{"formula": "SrMnCl4", "sg": "I41/a, tetragonal", "xc": "r2SCAN+U+rVV10", "V/N [Å^3/atom]": 25.9}
{"formula": "copper(II) metavanadate (CuV2O6)", "sg": "P-1, triclinic", "xc": "DFT (r2SCAN)", "V/N [Å^3/atom]": 12.3}
{"formula": "Rh4SnSb", "sg": "Pmn21", "xc": "DFT (r2SCAN)", "V/N [Å^3/atom]": 15.9}
{"formula": "lead chromate oxide (Pb2CrO5)", "sg": "C2/m, monoclinic", "xc": "r2SCAN0", "V/N [Å^3/atom]": 16.1, "experiment": "volume 16.27 Å³/atom (293 K, diffraction)"}